First-principles data

Compound & Symmetry & Case & Functional & Remark & Result & observed \\
\hline
Bi$_2$Sb$_2$STe$_5$ & - & nanosheet & optB88-vdW & doubtful & E$_{vac}$ − E$_{CBM}$ 4.90 eV & - \\
ordered Cd$_{0.5}$Zn$_{0.5}$Te & P3m1 & - & DFT-PBEsol & without LO-TO splitting & highest Γ-point phonon frequency 176 cm⁻¹ & - \\
Ta2CP & P63/mmc & - & DFT (LDA) & - & DOS within ~0.2 eV of E$_F$ 0.287 states/eV per atom & - \\
TiWN (titanium tungsten nitride) & P3m1 & - & rVV10 & - & formation enthalpy -0.76 eV/atom & - \\
In2GaN3 & Pm & +2.4% uniaxial strain along [010] & PET-OMat-S (machine-learned potential) & - & average volume per atom 14.7 Å³ per atom & - \\
NiNbMo$_2$ intermetallic & Fm-3m & on the lattice of TiNbMo2 & DFT-PBE & - & ⟨d$_{NN}$⟩ 2.769 Å; average Ni-site bond length (8 nearest neighbors) 2.769 Å & - \\
ordered Ga$_{0.75}$Al$_{0.25}$P & P-4m2 & - & HSE06@PBE & - & calculated smallest valence-to-conduction band gap at the same k-point 2.283 eV & - \\
TeSO6 & R-3 & - & DFT-PBE & - & average volume per atom 10.3 Å³ per atom & - \\
zinc gallium sulfide & P-42m & - & PET-OMAD-S+D3(BJ) (machine-learned potential) & - & formation enthalpy -0.84 eV/atom & - \\
silver chromium disulfide & R3m & -2% biaxial strain in the (0001) plane & DFT-PBEsol & - & a 3.406 Å; unit-cell parameter c 20.32 Å; D$_{calc}$ 5.466 g/cm^3; ⟨d$_{NN}$⟩ 2.362 Å; distance from chromium to the closest atom in its first coordination shell 2.337 Å; largest Cr–ligand distance in the first coordination shell 2.387 Å & unstrained AgCrS2 (R3m): a = 3.488, c = 20.414 Å (4 K, diffraction) \\
CdZn2S3 & P3m1 & - & TPSS & - & calculated smallest valence-to-conduction band gap at the same k-point 1.573 eV & - \\
Sr$_2$PbTiO$_6$ (strontium lead titanium oxide) & P4mm & +1% uniaxial strain along [100] & DFT-PBEsol & - & calculated band-gap energy 0.80 eV & - \\
HfTaTe4 & - & sheet, +1% biaxial strain in its plane & vdW-DF2 & - & DOS within ~0.2 eV of E$_F$ 0.527 states/eV per atom & - \\
Mn2FePt3 & Cmmm & - & LAK & - & DOS within ~0.2 eV of E$_F$ 0.488 states/eV per atom; spin polarization P close to the Fermi level -33.54 %; highest spin magnetic moment among all atomic sites 3.856 μ_B & - \\
Ag$_4$CuNiIn$_2$ intermetallic & Pmm2 & - & WC & - & DOS within ~0.2 eV of E$_F$ 0.404 states/eV per atom & - \\
NaI & Fm-3m & +2.4% biaxial strain in the (001) plane & MACE-MPA-0 (machine-learned potential) & - & strain energy 3.580 meV per atom; average in-plane normal stress (+ tensile, − compressive) 0.643 GPa & - \\
CaMg$_2$Sb$_2$ (calcium magnesium antimonide) & P-3m1 & +1.2% biaxial strain in the (10-10) plane & DFT-PBEsol & - & average volume per atom 28.2 Å³ per atom & unstrained CaMg2Sb2 (P-3m1): volume 28.51 Å³/atom (diffraction) \\
TaNbVN$_3$ (tantalum niobium vanadium nitride) & P-6 & - & revTPSS & doubtful: it includes the strain energy of another functional's geometry & formation enthalpy -1.10 eV/atom & - \\
In$_2$Al$_3$P$_3$As$_2$ & R3m & +1.6% biaxial strain in the (0001) plane & PET-OMAD-S (machine-learned potential) & - & average volume per atom 23.9 Å³ per atom & - \\
CuPt-ordered GaP$_{0.5}$As$_{0.5}$ & - & - & MACE-MPA-0 (machine-learned potential) & - & frequency of the lowest Γ-point optical mode (negative values denote imaginary frequencies) 74.95 cm⁻¹ & - \\
ZnCu intermetallic & P4mm & - & PBE+D3 & - & average volume per atom 12.4 Å³ per atom & ZnCu (Pm-3m): volume 12.77 Å³/atom (diffraction) \\
Mn$_3$Ru$_3$Ge$_2$ (manganese ruthenium germanide) & Amm2 & - & DFT-PBE & - & D$_{calc}$ 9.501 g/cm^3; ⟨d$_{NN}$⟩ 2.567 Å; a 4.318 Å; lattice parameter b 5.484 Å; unit-cell parameter c 9.053 Å; average Ru-site bond length (12 nearest neighbors) 2.673 Å & - \\
LuMn$_6$Ge$_6$ (lutetium manganese germanide) & P6/mmm & - & DFT-PBE & - & magnetic moment 0.00 Bohr magnetons per atom & - \\
ordered Hf$_{0.5}$Ti$_{0.5}$O$_2$ & Pmc2$_1$ & +1.5% biaxial strain in the (100) plane & DFT-r2SCAN & - & frequency of the lowest Γ-point optical mode (negative values denote imaginary frequencies) 37.75 cm⁻¹; average high-frequency dielectric constant 3.428; n$_∞$ (orientational average) 1.851 & Hf0.5Ti0.5O2 (orthorhombic, Pbcn): refractive index 2.08 (film, at 550 nm, as deposited, XPS Hf:Ti 0.48:0.52) \\
W$_2$VS$_4$Se$_2$ & - & nanosheet & DFT-PBE & doubtful: it includes the strain energy of another functional's geometry & formation enthalpy -0.73 eV/atom & - \\
Cd$_6$S$_5$Te & P3m1 & -2.25% biaxial strain in the (0001) plane, other dimensions held & DFT-PBEsol & - & strain energy 12.53 meV per atom; average in-plane normal stress (+ tensile, − compressive) -3.223 GPa & - \\
tungsten(IV) telluride & - & nanosheet & LAK & - & E$_{vac}$ − E$_{CBM}$ 3.60 eV & - \\
In$_3$GaSb$_2$As$_2$ & R3m & - & SevenNet-l3i5 (machine-learned potential) & without LO-TO splitting & highest Γ-point phonon frequency 214 cm⁻¹ & - \\
ordered Zr$_{0.5}$Ti$_{0.5}$O$_2$ & Cm & +0.8% uniaxial strain along [010] & PET-OMAD-S (machine-learned potential) & - & strain energy 0.465 meV per atom; applied uniaxial stress (σ > 0 for tension) 1.395 GPa & - \\
La$_2$Ru$_3$Pt$_3$B$_4$ (lanthanum ruthenium platinum boride) & P6/mmm & - & DFT-PBEsol & - & formation enthalpy -0.52 eV/atom & - \\
W$_3$Ge$_2$Si$_4$ & C2/m & +1.5% shear strain between [001] and [010] & DFT-PBE & - & DOS within ~0.2 eV of E$_F$ 0.128 states/eV per atom & - \\
Tl2InGaSe4 & I-42m & - & DFT-PBE & - & a 8.248 Å; unit-cell parameter c 6.764 Å; D$_{calc}$ 6.563 g/cm^3; ⟨d$_{NN}$⟩ 2.722 Å; distance from selenium to the closest atom in its first coordination shell 2.474 Å; largest Se–ligand distance in the first coordination shell 2.645 Å & - \\